1. Mo3Al (space group Fm-3m): DFT (r2SCAN) calculated E_g 0.00 eV [observed: Mo3Al (Pm-3n): band gap 0 eV (a metal, no gap)]
2. rhombohedral Al6Si5 (aluminum silicide) (space group No. 167): hybrid DFT (HSE06) calculated E_g 1.03 eV
3. hexagonal V4C2SnGe (space group No. 187): hybrid DFT (HSE06) calculated E_g 0.00 eV
4. monoclinic NbSTe (space group No. 8), at p = 6 GPa: hybrid DFT (HSE06) calculated E_g 0.00 eV
5. rhombohedral Co4NiPd3 intermetallic (space group No. 166): DFT-PBEsol calculated E_g 0.00 eV
6. monoclinic BaCF (space group No. 12), shear strain of +4.5% between the [100] and [010] directions: DFT-PBEsol calculated E_g 3.12 eV
7. orthorhombic Pd2Pt4Ge3 (palladium platinum germanide) (space group No. 38), +2% axial strain along [010] at fixed cross-section: optB86b-vdW calculated E_g 0.00 eV
8. orthorhombic AlIn2Ga2N5 (aluminum indium gallium nitride) (space group No. 71): hybrid DFT (HSE06) calculated E_g 1.96 eV